DFT results

With DFT-r2SCAN, we obtain for Mn5Ge3N (space group P63/mcm) an atomic volume of 13.1 Å3/atom.

In the lab, KCl (Fm-3m) shows a volume of 30.94 Å³/atom (diffraction). Calculations on B2 KCl (space group Pm-3m) with r²SCAN+rVV10 yield an atomic volume of 26.0 Å3/atom.

With DFT-r2SCAN, we obtain for orthorhombic ScCr2B4 (space group Immm) an atomic volume of 9.4 Å3/atom.

Calculations on monoclinic Te7Br2 (space group C2/m) with rev-vdW-DF2 yield an atomic volume of 32.7 Å3/atom.

With DFT-r2SCAN, we obtain for GdMo6S8 (space group R-3) an atomic volume of 18.3 Å3/atom.

With DFT-r2SCAN, we obtain for Mn3FeH (space group P4/mmm) an atomic volume of 11.2 Å3/atom.

With DFT-r2SCAN, we obtain for tetragonal Ba2LaTi2O7 (space group I4/mmm) an atomic volume of 13.9 Å3/atom.

Measurements on AgCrSe2 (R3m) find a volume of 20.66 Å³/atom (4 K, diffraction). With DFT-PBE, we obtain for rhombohedral AgCrSe2 (space group R3m) an atomic volume of 21.4 Å3/atom.

When Cs2TiF6 (P-3m1) is measured, the volume is 18.59 Å³/atom (295 K, diffraction). With DFT-HSE06, we obtain for trigonal Cs2TiF6 (space group P-3m1) an atomic volume of 19.4 Å3/atom.

With DFT-r2SCAN, we obtain for rhombohedral SnNb3S6 (space group R-3m) an atomic volume of 20.5 Å3/atom.

With DFT-r2SCAN, we obtain for PaNiGa (space group F-43m) an atomic volume of 19.6 Å3/atom.

With DFT-r2SCAN, we obtain for VCr4GaSi2 (space group I4/mcm) an atomic volume of 13.4 Å3/atom.

With DFT-PBE, we obtain for U5IrBi3 (space group P63/mcm) an atomic volume of 26.4 Å3/atom.

Calculations on Ba2MgWN4 (space group I-4) with DFT-HSE06 yield an atomic volume of 17.5 Å3/atom.

When HgAl2Se4 (I-4) is measured, the volume is 24.99 Å³/atom (diffraction). With DFT-r2SCAN, we obtain for HgAl2Se4 (space group I-42m) an atomic volume of 25.8 Å3/atom.

With DFT-PBE, we obtain for rhombohedral Pr2Co9B6 (space group R-3m) an atomic volume of 11.4 Å3/atom.